Calculated properties

## Sn3TiO8 [R-3]
HSE06 hybrid DFT results
calculated bandgap energy: 3.58 eV

## ZnIn2Se4 (zinc indium selenide) [Aem2]
PW91 results
mean atomic volume: 28.0 A^3/atom
lab value: ZnIn2Se4 (I-4): volume 26.60 Å³/atom (diffraction)

## ordered Sn0.25Si0.75SSe [P1]
DFT (PBEsol) results
effective mass of electrons: 0.39 m_e

## Zr2Mo2C3Si [P63mc]
optB88-vdW results
N(E) within ~0.4 eV of EF: 0.387 states/eV per atom

## K3B2Ta3O12 [P-62m]
DFT-LDA results
calculated bandgap energy: 2.68 eV
lab value: band gap 4.0 eV (powder, polymerisable complex gel synthesis)

## ordered GaP0.5As0.5(100) slab [Pmn21], 5.9 Å thick film
DFT (PBEsol) results
CBM depth below vacuum: 4.96 eV

## Os2BeSi(110) slab [Fm-3m], 8.1 Å thick film
DFT (PBEsol) results
surface energy γ: 2.68 J m-2

## Hg5MgCd6S6Te6 [P31m]
r2SCAN meta-GGA results
density: 6.087 g cm⁻³
mean distance to the closest neighbouring atom: 2.640 Å
length of lattice vector a: 7.622 Å
lattice constant c: 14.42 Å
mean interatomic distance between mercury and its 4 nearest neighbouring atoms: 2.738 Å
mean interatomic distance between magnesium and its 4 nearest neighbouring atoms: 2.745 Å

## AlBN2, slab model of the (11-20) surface, slab thickness of about 7 Å, indexed in the ordered cell, Al atoms nearest the surface replaced with In
optB88-vdW results
CBM depth below vacuum: 3.65 eV

## TaMoSe4 [Pmmn], sheet, 2 layers
optB88-vdW results
work function: 5.59 eV

## Pt3Ir(110) slab [P4/mmm], 7.9 Å thick film
DFT-LDA results
N(E) within ~0.2 eV of EF: 1.629 states/eV per atom

## InGa3Se4 [P3m1], neutral In vacancy, under -1% of biaxial strain in the (0001) plane, 32-atom cell
HSE06 hybrid DFT results
remark: doubtful: the step to a band edge, which was taken from another method's bands, may not hold here
calculated energy gap between occupied and unoccupied states: 0.000 eV

## NiCoFe2(100) slab [Pmma], 3.5 Å thick film
DFT (PBEsol) results
mean distance to the closest neighbouring atom: 2.391 Å
distance between the top and bottom atomic planes of the slab: 1.902 Å
min. internuclear distance: 2.346 Å

## Ac (actinium), slab model of the (110) surface, ~10 Å thick
DFT (PBEsol) results
calculated bandgap energy: 0.00 eV

## Ba3P4(010) slab [Fdd2], 4.6 Å thick film
HSE06@PBE results
ionization potential: 3.10 eV

## C, P substituting for C in a sheet, 12.5% P
DFT (PBE) results
distance between the outermost atomic planes: 0.735 Å
mean dopant-site bond length (CN = 3): 1.732 Å
ΔA_atom/A_atom: 8.076 %

## WNbS2Se2 [P-6m2], neutral S vacancy, 24-atom host supercell, chemical potentials taken from the elemental phases
r2SCAN+D3(BJ) results
E_form: 2.79 eV

## NiPtFe2 [Pmmm]
DFT (PBEsol) results
mean atomic volume: 12.2 A^3/atom

## rock-salt yttrium arsenide(001) slab [Fm-3m], 23.0 Å thick film
WC results
N(E) within ~0.2 eV of EF: 0.105 states/eV per atom

## ordered Al0.25Ga0.75As0.5P0.5 [Cmm2]
DFT (PBEsol) results
remark: doubtful
average high-frequency dielectric constant: 11.20
static refractive index n(0) averaged over directions: 3.346

## Sb2AsPO10 [C2]
DFT (PBE) results
mean interatomic distance between phosphorus and its 4 nearest neighbouring atoms: 1.566 Å
mean interatomic distance between arsenic and its 4 nearest neighbouring atoms: 1.716 Å

## Sb2Se2Te [R3m], freestanding sheet, layer count 1
HSE06@PBE results
remark: doubtful
ionization potential: 5.61 eV

## face-centered tetragonal indium
DFT-LDA results
mean atomic volume: 24.1 A^3/atom
lab value: volume 26.14 Å³/atom (diffraction)

## ordered In0.5Ga0.5Bi(001) slab [P42/nmc], 14.8 Å thick film
PW91 results
remark: doubtful: it includes the strain energy of another functional's geometry
surface energy γ: 0.20 J m-2

## ordered Sn0.75Ge0.25SSe [P-3m1], neutral native Ge interstitial, 36-atom supercell
r2SCAN+D3(BJ) results
calculated energy gap between occupied and unoccupied states: 0.000 eV

## KLiTa2O6 [R3], neutral Li-on-Ta antisite (site 1 of 2), 30-atom cell
DFT (PBE) results
remark: doubtful: the moment doesn't fit the electron count, so bands are partly filled on this k-mesh
net spin magnetic moment per cell: 2.901 μB
highest spin magnetic moment among all atomic sites: 1.005 μB

## In2O3 [P21/m]
r2SCAN meta-GGA results
density: 7.571 g cm⁻³
mean distance to the closest neighbouring atom: 2.163 Å
length of lattice vector a: 8.833 Å
lattice parameter b: 3.236 Å
lattice constant c: 8.945 Å
lattice angle β of the conventional cell: 107.7 deg
lab value: In2O3 (cubic, Ia-3): density 7.18 g/cm³ (298 K)

## ZrHfCSi [Pmc21]
MACE-MPA-0 (machine-learned potential) results
Voigt–Reuss–Hill shear modulus: 81.85 GPa
polycrystalline Young's modulus (Hill): 209.0 GPa
highest Γ-point phonon frequency of the simulation cell: 373.1 cm^-1
Voigt-Reuss-Hill Poisson ratio ν_VRH: 0.277
longitudinal sound velocity vl (polycrystalline): 5.460 km/s
vt (polycrystal): 3.032 km/s

## Ti2CTe2 [I4/mmm], freestanding sheet, layer count 1
rVV10 results
N(E) within ~0.2 eV of EF: 1.041 states/eV per atom

## Na4Ag4SeSTe2 [I4mm], neutral Se-on-Ag antisite, 24-atom cell
r2SCAN meta-GGA results
mean outward NN displacement Δr around the defect: 0.019 Å
maximum atomic displacement in the host lattice: 0.624 Å

## AlSc2N3 [P-3m1], neutral Al vacancy, 24-atom supercell
DFT (PBEsol) results
mean outward NN displacement Δr around the defect: 0.123 Å
maximum atomic displacement in the host lattice: 0.124 Å

## ordered Ga0.25Al0.75P0.25Sb0.25As0.5 [Pm]
GW (G₀W₀@PBE) results
calculated bandgap energy: 1.28 eV